Simulation summary

WMoS2Se2 (P-6m2), +3% biaxial strain in the (0001) plane by PBE+D3(BJ) → ε<sub>⊥</sub> (normal to the (0001) plane) -1.021 %
tetragonal Lu-Pr-Sn compound LuPrSn<sub>6</sub> (P4/mmm), biaxially strained by +1.6% in the (001) plane, cell otherwise fixed by DFT-PBE → average nearest-neighbor distance ⟨d<sub>NN</sub>⟩ 3.338 Å, d<sub>min</sub>(Sn–first shell) 3.317 Å, longest Sn–X distance (X = first-shell neighbor) 3.407 Å
tetragonal niobium pentoxide (I4/mmm), 7.5 GPa by DFT-PBEsol → a-axis length 5.190 Å, c 9.267 Å, density 3.536 g/cc, average nearest-neighbor distance ⟨d<sub>NN</sub>⟩ 1.874 Å [experiment: Nb2O5 (phase not stated) at ambient pressure: density 4.47 g/cm³ (given as specific gravity)]
RbAgO (P4/nmm) by DFT-PBEsol → frequency of the lowest Γ-point optical mode (negative values denote imaginary frequencies) -66.50 1/cm
orthorhombic KLaHf<sub>2</sub>O<sub>6</sub> (potassium lanthanum hafnium oxide) (Amm2), Amm2 starting geometry by PW91 → CBM effective mass 0.79 m₀
rhombohedral Sc<sub>3</sub>In<sub>2</sub>N<sub>5</sub> (scandium indium nitride) (R-3m) by PET-OMat-S (machine-learned potential) → mean atomic volume 12.1 Å3/atom
hexagonal tungsten carbide (P6<sub>3</sub>mc) by DFT-PBEsol → mean atomic volume 12.4 Å3/atom [experiment: WC (P-6m2): volume 10.32 Å³/atom (diffraction)]
monoclinic lithium tantalate (C2/c) by PBE0@PBE → computed E<sub>g</sub>^dir 6.861 eV [experiment: LiTaO3 (R3c): smallest direct gap 4.9 eV (298 K)]
wurtzite gallium nitride (P6<sub>3</sub>mc), (0001) biaxial strain, ε = +3% by HSE06@PBE → computed E<sub>g</sub> 2.77 eV [experiment: unstrained GaN (wurtzite, P63mc): band gap 3.4 eV (optical)]
cubic Li-Rh-Al compound Li<sub>2</sub>RhAl (F-43m) by DFT-PBEsol → electronic density of states near the Fermi level (within about 0.2 eV) 0.333 states/eV per atom, average v<sub>F</sub> 7.747 10⁵ m/s, G<sub>Hill</sub> 39.28 GPa, E<sub>Hill</sub> 102.3 GPa, elastic constant C<sub>11</sub> 114.6 GPa, elastic constant C<sub>12</sub> 71.88 GPa
Ge3Sb2Se3Te3 (C2/m) by MACE-MPA-0 (machine-learned potential) (remark: without LO-TO splitting) → highest phonon wavenumber at q = 0 (without LO–TO splitting) 148 1/cm
orthorhombic Au-Ag-Sn compound Au<sub>3</sub>Ag<sub>3</sub>Sn<sub>2</sub> (Pmm2), +1.6% strain applied along the [010] axis by DFT-PBEsol → strain-induced change in total energy 1.364 meV atom⁻¹, tension-positive uniaxial stress 1.515 GPa